{"compound": "KAg2AsO4", "space_group": "I-42m", "system": "gap: HSE06, wavelength: 589, thickness: 500", "method": "r2SCAN with independent particles and HSE06's gap, at long wavelengths", "index of refraction n(λ → ∞) at the independent-particle level": 1.875, "Δn(ω→0) in the IPA": 0.032}
{"compound": "Mg3HfPt4", "space_group": "Pmma", "method": "r2SCAN meta-GGA", "magnetization M [Bohr magnetons per atom]": 0.0}
{"compound": "Sc2O2S (scandium oxysulfide)", "space_group": "P-3m1", "method": "r2SCAN, of the electrons alone, at long wavelengths", "refractive index anisotropy (Δn)": 0.008, "index of refraction": 2.411}
{"compound": "double perovskite Sr2YSbO6", "method": "r2SCAN with independent particles and HSE06's gap, at long wavelengths", "Δn(ω→0) in the IPA": 0.010, "index of refraction n(λ → ∞) at the independent-particle level": 1.87}
{"compound": "TiV2C2", "space_group": "R-3m", "method": "r2SCAN meta-GGA", "ω_max(Γ) without LO-TO splitting [cm⁻¹]": 672, "wavenumber of the softest optical phonon [cm⁻¹]": 158, "RMS phonon frequency [cm⁻¹]": 439}
{"compound": "Pr2CuFeO6", "space_group": "P21/c", "method": "r2SCAN+U", "density [g/cm³]": 7.05, "signed distance to the hull of all other phases (positive above) [meV atom⁻¹]": -3}
{"compound": "Cu2AlBS4", "space_group": "I-4", "method": "r2SCAN+rVV10", "E_form [eV atom⁻¹]": -0.7}
{"compound": "MgTa2O6 (magnesium tantalate)", "space_group": "Pbcn", "method": "Boltzmann equation in the hybrid HSE06", "proportion of lattice thermal conductivity due to interband phonon tunnelling at room temperature (Boltzmann transport, HSE06) [%]": 7.62, "lattice thermal conductivity anisotropy ratio κ_max/κ_min at room temperature (BTE, HSE06)": 1.79, "phonon thermal conductivity κph at room temperature in the direction of poorest heat conduction, calculated with HSE06 [W/m·K]": 4.58, "mean ratio of phonon linewidth to phonon frequency at room temperature from the Boltzmann equation with HSE06 force constants [%]": 1.49, "mean phonon thermal conductivity at room temperature from Boltzmann transport with the HSE06 hybrid functional [W/m·K]": 5.97}
{"compound": "ZnV2O6 (zinc metavanadate)", "space_group": "Pbcn", "method": "r2SCAN+U", "remark": "without LO-TO splitting", "highest phonon wavenumber at q = 0 (without LO–TO splitting) [cm⁻¹]": 931, "observed": "ZnV2O6 (C2/m): highest zone-centre phonon 914 cm⁻¹ (powder, Raman)"}
{"compound": "Zr6ON2", "space_group": "Pnnm", "system": "(001) face", "method": "r2SCAN meta-GGA", "electron work function [eV]": 3.0}
{"compound": "Mn5O8", "space_group": "C2/m", "method": "r2SCAN meta-GGA", "zone-center phonon frequency shift due to spin-phonon coupling [cm⁻¹]": 22, "lowest Γ-point optical phonon frequency across both magnetic orders [cm⁻¹]": 173}
{"compound": "Sn5Se7", "space_group": "C2/m", "method": "Boltzmann equation in the hybrid HSE06+D3", "remark": "relaxed again to a volume 9% smaller than its try's", "proportion of lattice thermal conductivity due to interband phonon tunnelling at room temperature (Boltzmann transport, HSE06) [%]": 19.53, "mean ratio of phonon linewidth to phonon frequency at room temperature from the Boltzmann equation with HSE06 force constants [%]": 3.91}
{"compound": "SrMnCl4", "space_group": "I4_1/a", "method": "r2SCAN+U+rVV10", "density [g/cm³]": 3.04, "signed distance to the hull of all other phases (positive above) [meV atom⁻¹]": 23}
{"compound": "BaTe4O9", "space_group": "C2/c", "method": "r2SCAN meta-GGA", "density [g/cm³]": 5.48, "signed distance to the hull of all other phases (positive above) [meV atom⁻¹]": -1, "atomisation energy per atom [eV atom⁻¹]": 4.07}
{"compound": "Pt8Ga", "space_group": "I4/mmm", "method": "r2SCAN meta-GGA", "average volume per atom [A^3/atom]": 15}
{"compound": "NaAlTe2", "space_group": "I4/mcm", "method": "B3LYP", "remark": "without LO-TO splitting", "highest phonon wavenumber at q = 0 (without LO–TO splitting) [cm⁻¹]": 342}
{"compound": "InSbSe3", "space_group": "P2_1/m", "method": "r2SCAN+rVV10", "lattice thermal conductivity along the most conductive direction at room temperature (BTE, r2SCAN) [W/m·K]": 1.35}
{"compound": "Ta4Nb4Re", "space_group": "C2/m", "system": "spin-orbit: if heavy", "method": "the Boltzmann equation for a metal (r2SCAN, scaled by Ziman's formula, with PBEsol's spin-orbit correction)", "r2SCAN Ziman electron-phonon resistivity at 77 K, SOC-corrected where applicable [μΩ-cm]": 4.99}
{"compound": "Zr4Ta2C5", "space_group": "C2/m", "method": "r2SCAN meta-GGA", "ξ0 (clean limit, r2SCAN) [nm]": 5105, "defect-free London length λL with the r2SCAN functional [nm]": 61, "r2SCAN product λ⟨ω²⟩ of EPC constant and mean square phonon frequency [meV²]": 793, "α²F-weighted log-average phonon energy from r2SCAN [meV]": 34.9}
{"compound": "CaNb2Tc3", "space_group": "P4/mmm", "method": "r2SCAN meta-GGA", "E_form [eV atom⁻¹]": 0.0}
{"compound": "Ca2Au3In4Si2", "space_group": "Cmmm", "method": "r2SCAN meta-GGA", "density [g/cm³]": 7.87, "signed distance to the hull of all other phases (positive above) [meV atom⁻¹]": 39, "atomisation energy per atom [eV atom⁻¹]": 3.53, "Fermi-level density of states [per eV per atom]": 0.35}
{"compound": "9R metallic lithium", "space_group": "R-3m", "system": "(10-17) face", "method": "r2SCAN meta-GGA", "electron work function [eV]": 3.0, "observed": "Li (bcc, Im-3m): work function 2.93 eV (298 K)"}
{"compound": "ZnS (zinc(II) sulfide)", "space_group": "P6_222", "method": "HSE06+D3", "magnetization M [Bohr magnetons per atom]": 0.0}
{"compound": "Ca3Al3N5", "space_group": "P-1", "method": "r2SCAN+rVV10 with independent particles and HSE06's gap", "V-number": 22.7, "polarization-dependent absorption edge shift [eV]": 0.21, "ε∞ (IPA)": 4.56, "theoretical maximum solar cell efficiency for a film 500 nm thick [%]": 0.0, "optical absorption coefficient α at 589 nm [per μm]": 0.00}